orthorhombic ordered Hf<sub>0.25</sub>Ti<sub>0.75</sub>O<sub>2</sub> (C222) by GW (G₀W₀@PBEsol) -> calculated E<sub>gap</sub> 3.83 eV
hexagonal La<sub>3</sub>Au (P6<sub>3</sub>/mmc) by PBE -> N(E) within ~0.2 eV of E<sub>F</sub> 1.222 states/eV per atom
monoclinic CrNbAs<sub>2</sub>Cl<sub>2</sub> (P2/m) by PBEsol -> avg. NN distance at the Cr site (6 neighbors) 2.413 Å
TaGeSi (P3212), +1% biaxial strain in the (11-20) plane by PBEsol -> strain perpendicular to the (11-20) plane -0.472 %
PbSnSeTe (P4/mmm), +3% uniaxial strain along [100] by PBE -> V/N 31.9 Å³ per atom
cristobalite-type BAsO<sub>4</sub> (I-4) by PBEsol -> length of lattice vector a 4.523 Å, c-axis length 6.809 Å, ρ<sub>calc</sub> 3.569 g/cm³, mean nearest-neighbour distance 1.513 Å, shortest B–X distance (X in the first shell) 1.473 Å, longest B bond length in the first coordination shell 1.473 Å [lab value: a = 4.466, c = 6.814 Å (diffraction), density 3.642 g/cm³]
monoclinic ordered Si<sub>0.5</sub>Ge<sub>0.125</sub>Sn<sub>0.375</sub> (Cm), -3% equibiaxial strain in (001) by SevenNet-0 (machine-learned potential) (remark: doubtful: it relaxed to a cell whose proportions differ from the given one's by over 8%) -> strain energy 10.35 meV atom⁻¹, average in-plane normal stress (+ tensile, − compressive) -2.169 GPa
TiWO5 (Amm2), -1.5% biaxial strain in the (100) plane by PBE -> V/N 12.9 Å³ per atom
rhombohedral Hf<sub>2</sub>Nb<sub>2</sub>C<sub>3</sub>N (R3m), using the Hf<sub>2</sub>Zr<sub>2</sub>C<sub>3</sub>N cell parameters by PBEsol -> N(E) within ~0.2 eV of E<sub>F</sub> 0.383 states/eV per atom
RuGe (Pnma) by r2SCAN -> N(E) within ~0.2 eV of E<sub>F</sub> 0.780 states/eV per atom
MgHg3S2Se2 (P3m1) by PBEsol -> calculated E<sub>gap</sub> 0.00 eV
PtSe2, sheet by PBEsol -> average two-dimensional elastic modulus E<sub>2D</sub> 67.67 N/m
cubic Ta<sub>2</sub>MoHg (Fm-3m) by LDA -> V/N 17.2 Å³ per atom
SnSc2Se4 (I-4m2) by PET-MAD-S 1.6 (machine-learned potential) -> VRH shear modulus G 29.95 GPa, VRH Young's modulus 76.52 GPa, C<sub>11</sub> 127.0 GPa, C<sub>12</sub> 38.45 GPa, C<sub>13</sub> 19.41 GPa, C<sub>33</sub> 111.3 GPa
NaMgAs (P4/nmm), +1.2% biaxial strain in the (001) plane by PBE+D3(BJ) -> strain energy 1.919 meV atom⁻¹, average in-plane normal stress (+ tensile, − compressive) 0.947 GPa
rhombohedral NiCu<sub>3</sub> (R-3m), -1% equibiaxial strain in (0001) by PBE -> length of lattice vector a 2.509 Å, c-axis length 25.13 Å, ρ<sub>calc</sub> 9.064 g/cm³, mean nearest-neighbour distance 2.509 Å, shortest Cu–X distance (X in the first shell) 2.509 Å, longest Cu bond length in the first coordination shell 2.572 Å
MgIn2TiN4 (P-6m2) by PBEsol -> calculated min. direct gap 0.501 eV
tetragonal TiCrN<sub>2</sub> (P4/mmm), -1.2% equibiaxial strain in (110) by r2SCAN+rVV10 -> magnetic moment per atom 0.62 μ_B/atom
BN, two-dimensional (2D) nanosheet, uniaxial ε = -2.4% along the shortest lattice translation by Tersoff (force field) -> lowest zone-center optical phonon frequency (negative if imaginary) 874.3 cm^-1
Mg3Zn (Pm-3m) by PBEsol -> ρ<sub>calc</sub> 2.909 g/cm³, mean nearest-neighbour distance 3.033 Å, length of lattice vector a 4.290 Å, avg. NN distance at the Mg site (12 neighbors) 3.033 Å [lab value: Mg3Zn (amorphous): density 2.65 g/cm³ (metallic glass)]
B2 NiGa (Pm-3m) by SCAN -> N(E) within ~0.2 eV of E<sub>F</sub> 0.415 states/eV per atom, ⟨v<sub>F</sub>⟩ 7.107 10⁵ m/s
cubic PbTiO3 (Pm-3m), at 12 GPa by PBE -> lowest zone-center optical phonon frequency (negative if imaginary) -109.8 cm^-1, average ε<sub>∞</sub> 8.427, zero-frequency electronic refractive index (directional average) 2.903, birefringence (n<sub>e</sub> − n<sub>o</sub>) 0.000 [lab value: PbTiO3 (P4mm) at ambient pressure: electronic permittivity 6.25, refractive index 2.668 (ceramic, at 633 nm)]
hexagonal La<sub>2</sub>O<sub>2</sub>S (P-3m1), ε_[0001] = +1.2%, uniaxial by PBEsol -> calculated E<sub>gap</sub> 2.93 eV
wurtzite-derived ZnSiN<sub>2</sub> by HSE06@PBE -> calculated E<sub>gap</sub> 4.90 eV